formula	symmetry	case	observed	functional	remark	result
Ga4S3Te3	Immm	at 4 GPa	-	LDA	-	D(E) averaged from about 0.2 eV below to about 0.2 eV above EF 0.366 states/eV per atom
CuSbTe2	P-4m2	-	-	r²SCAN+D3(BJ)	-	D(E) averaged from about 0.2 eV below to about 0.2 eV above EF 0.169 states/eV per atom
Heusler TiCo2Sn	Fm-3m, no. 225	pressure: 3 GPa	-	PBEsol	doubtful	D(E) averaged from about 0.2 eV below to about 0.2 eV above EF 0.369 states/eV per atom
GeSi3C3Sn	P3m1	-	-	rev-vdW-DF2	-	D(E) averaged from about 0.2 eV below to about 0.2 eV above EF 0.240 states/eV per atom
ZrSi2C3	P3m1, no. 156	-	-	rVV10	-	D(E) averaged from about 0.2 eV below to about 0.2 eV above EF 0.334 states/eV per atom
Nb3ZrCN3	Pm	-1.2% biaxial strain in the (001) plane	-	r2SCAN	-	D(E) averaged from about 0.2 eV below to about 0.2 eV above EF 0.344 states/eV per atom
Nb3Mo3CoAg	R3, no. 146	ε_biax = +0.75% in the (0001) plane	-	PBE	-	D(E) averaged from about 0.2 eV below to about 0.2 eV above EF 1.150 states/eV per atom; near-EF spin polarization 10.37 %; largest atomic spin magnetic moment 0.976 Bohr magnetons; E_strain 1.202 meV atom⁻¹; mean biaxial stress (tension positive) 1.730 GPa
PdNi3Si4	Pm	-1% biaxial strain in the (100) plane	-	PBE	-	D(E) averaged from about 0.2 eV below to about 0.2 eV above EF 0.309 states/eV per atom; mean biaxial stress (tension positive) -1.914 GPa
GeBiGaSe4	I-4m2, no. 119	-	-	LDA	-	D(E) averaged from about 0.2 eV below to about 0.2 eV above EF 0.312 states/eV per atom
InBNSb	P3m1, no. 156	ε_biax = +2.4% in the (0001) plane, all other strains zero	-	PBEsol	-	D(E) averaged from about 0.2 eV below to about 0.2 eV above EF 0.143 states/eV per atom; E_strain 13.56 meV atom⁻¹; mean biaxial stress (tension positive) 5.074 GPa
HfNbCN	P4/mmm, no. 123	-	-	PBE	-	D(E) averaged from about 0.2 eV below to about 0.2 eV above EF 0.367 states/eV per atom; average vF 7.662 10⁵ m/s
Mn2HgSi	P4/mmm, no. 123	-	-	PBEsol	-	D(E) averaged from about 0.2 eV below to about 0.2 eV above EF 0.696 states/eV per atom; average vF 3.196 10⁵ m/s; near-EF spin polarization -45.48 %; largest atomic spin magnetic moment 2.393 Bohr magnetons
V2WNb2C5	R-3m, no. 166	ε_biax = +2% in the (0001) plane	-	PBEsol	-	D(E) averaged from about 0.2 eV below to about 0.2 eV above EF 0.517 states/eV per atom; E_strain 13.36 meV atom⁻¹; mean biaxial stress (tension positive) 10.75 GPa
CaCu5-type YCo5	-	-1.5% uniaxial strain parallel to [0001]	unstrained YCo5 (P6/mmm): ordered moment 1.77 μB (for Co, the larger of two sites' moments, by polarised neutron diffraction)	PBEsol	-	D(E) averaged from about 0.2 eV below to about 0.2 eV above EF 1.602 states/eV per atom; near-EF spin polarization -74.80 %; largest atomic spin magnetic moment 1.460 Bohr magnetons; E_strain 2.207 meV atom⁻¹; uniaxial stress σ (positive in tension) -3.320 GPa
hexagonal close-packed Al	-	-	-	optB88-vdW	-	D(E) averaged from about 0.2 eV below to about 0.2 eV above EF 0.436 states/eV per atom; average vF 14.73 10⁵ m/s
CaFe2P2	I4/mmm, no. 139	pressure: 2.5 GPa	-	PBEsol	-	D(E) averaged from about 0.2 eV below to about 0.2 eV above EF 0.415 states/eV per atom